Simulation summary

Compound; Space group; System; Method; Remark; Result; experiment
ordered Ge₀.₁₂₅Si₀.₈₇₅; R-3m; silicon-site arsenic (As_Si) (next to 6 Si), 1/28 substitution; PBEsol; -; DOS near EF (about ±0.4 eV) 0.450 states/eV per atom; -
CaPb2Te3; Immm; -; PBEsol; without LO-TO splitting; highest phonon wavenumber at q = 0 (without LO–TO splitting) 165 cm-1; -
Co₄Pt₄Ni₅Rh; Pm; -; SevenNet-l3i5 (machine-learned potential); -; bulk elastic modulus 212 GPa; -
Mn₃Cu₄Ge₂ (10-10); P-62m; 17.9 Å thick layer; HISS; -; net magnetization 1.37 Bohr magnetons per atom; -
AgBiSb₂Te₄; I4/mmm; -; HISS; -; computed E_gap 0.00 eV; -
Np₂Ni₂In (100); P4/mbm; 10.5 Å thick layer; HSE06; not the ground state; "DOS near EF (about ±0.2 eV) 0.448 states/eV per atom; spin polarisation of the electronic states near the Fermi level 8.35 %; largest local magnetic moment (spin contribution) 3.687 μB"; -
CrTi3C2N2; P4mm; -; r²SCAN; -; "DOS near EF (about ±0.4 eV) 0.225 states/eV per atom; largest local magnetic moment (spin contribution) 2.467 μB"; -
ordered GaP₀.₆₂₅As₀.₃₇₅; R3m; neutral phosphorus vacancy (V_P) (site 4 of 5), 48-atom simulation cell; HSE06; -; "computed width of the largest electronic gap close to EF 0.408 eV; computed energy gap between occupied and unoccupied states 0.000 eV"; -
Mg₂LaPt₂; I4/mmm; platinum-site gold (Au_Pt), 1/10 substitution; r²SCAN; -; DOS near EF (about ±0.4 eV) 0.461 states/eV per atom; -
CdIn₂O₄; I4₁/amd; cadmium-site cobalt (Co_Cd), 1/4 substitution; r²SCAN; -; ΔE_sub 0.83 eV; -
ScZrFeGe₂; C2/m; -; r²SCAN; -; enthalpy of formation -0.63 eV atom⁻¹; -
La₄PtZn₃; P4/mmm; neutral platinum vacancy (V_Pt), 32-atom simulation cell; r²SCAN; -; "average outward displacement of the defect's nearest neighbors 0.017 Å; maximum change in position of a host atom 0.053 Å"; -
MgAgInSe₃ (010); Cm; 8.5 Å thick layer; TASK; -; IP 5.93 eV; -
AuSn (100); Pnma; 8.7 Å thick layer; HSE06; doubtful: it includes the strain energy of another functional's geometry; surface energy 0.67 J m-2; -
Ta2InSe2S2; Cm; -; HSE06; -; DOS near EF (about ±0.4 eV) 0.306 states/eV per atom; -
Ba₄Bi₂S; C2/m; -; PBEsol; -; enthalpy of formation -1.23 eV atom⁻¹; -
ScZn₂Ga; P4/mmm; -; mTASK; -; DOS near EF (about ±0.4 eV) 0.454 states/eV per atom; -
MgCr2Te4; Fd-3m; neutral Mg-on-Cr antisite, 28-atom cell; r²SCAN+rVV10; doubtful: the moment doesn't fit the electron count, so bands are partly filled on this k-mesh; "total magnetic moment per cell 20.33 μB; largest local magnetic moment (spin contribution) 3.309 μB"; -
ordered PtGe₀.₅Si₀.₅ (100); Pmma; 9.8 Å thick layer; SevenNet-l3i5 (machine-learned potential); -; surface energy 0.69 J m-2; -
BeGePAs; I212121; neutral P vacancy, 64-atom cell, from the pure elements; LDA; doubtful: it includes the strain energy of another functional's geometry; formation energy E_f 2.80 eV; -
SnO2; Fd-3m; -; r²SCAN; -; computed E_gap 2.58 eV; SnO2 (P42/mnm): optical gap 3.63 eV (powder, diffuse reflectance)
Hg3STe2; Imm2; -; PBEsol; -; bulk elastic modulus 46 GPa; -
Ba2TaAs3; Cmcm; -; r²SCAN; -; "lattice parameter a 12.97 Å; b lattice parameter 9.179 Å; unit cell dimension c 5.783 Å; D_calc 6.566 g/cc; nearest-neighbor distance averaged over all atoms 2.798 Å; minimum nearest-neighbour distance 2.461 Å"; -
SrIn₂SnO₆; R-3; -; r²SCAN; doubtful; hole conductivity effective mass (directional harmonic mean) 2.311 mₑ; -
Fr₃LuF₆; I4/m; -; HSE06; -; "computed width of the largest electronic gap close to EF 7.246 eV; computed energy gap between occupied and unoccupied states 7.246 eV"; -
CaY₂Ru; -; (110)-cut slab, thickness ≈ 10 Å, indices referred to the ordered cell; HSE06; -; work function Φ 3.13 eV; -
OsO₂Cl₂; I4/mmm; 2D sheet, 1-layer; HSE06+D3(BJ); -; work function Φ 7.34 eV; -
Ba₂Sr₂N₂FBr; P2/m; -; HSE06; -; enthalpy of formation -1.58 eV atom⁻¹; -
WReS₄; P-1; 2D sheet, 2 ML; TM; -; IP 5.72 eV; -
Sr₂ZnO₂I₂; -; oxygen-site sulfur (S_O) in a sheet, 1/8 substitution; r²SCAN+D4; -; EA 3.41 eV; -
ThPt₂B₂C (100); I4/mmm; 7.6 Å thick layer; SOGGA; -; DOS near EF (about ±0.2 eV) 0.715 states/eV per atom; -
Pt₂B; P6₃/mmc; platinum-site lead (Pb_Pt), 1/16 substitution; r²SCAN; -; "lattice parameter a 3.009 Å; unit cell dimension c 10.20 Å; ⟨d⟩ from the doped site to its 3 NNs 2.677 Å; change in average atomic volume 4.220 %"; -